1. monoclinic InGa2N3 (space group Cc): r2SCANh electronic permittivity 5.89, lowest optical vibration at Γ 109 cm⁻¹, highest vibration at Γ, with the longitudinal shift 716 cm⁻¹ [measured: InGa2N3 (alloy, P63mc): electronic permittivity = 5.48 (film, NIR-UV spectroscopic ellipsometry)]
2. KNa2PO4 (space group Pmn21): r2SCAN electronic permittivity 2.25, lowest optical vibration at Γ 64 cm⁻¹, highest vibration at Γ, with the longitudinal shift 1089 cm⁻¹, mean frequency of the polar vibrations 158 cm⁻¹
3. orthorhombic Sc2TiO5 (space group Cmcm): r2SCAN electronic permittivity 4.44, lowest optical vibration at Γ 103 cm⁻¹, highest vibration at Γ, with the longitudinal shift 862 cm⁻¹, mean frequency of the polar vibrations 233 cm⁻¹
4. wurtzite-derived ZnTiN2: r2SCAN electronic permittivity 7.24, lowest optical vibration at Γ 124 cm⁻¹, highest vibration at Γ, with the longitudinal shift 822 cm⁻¹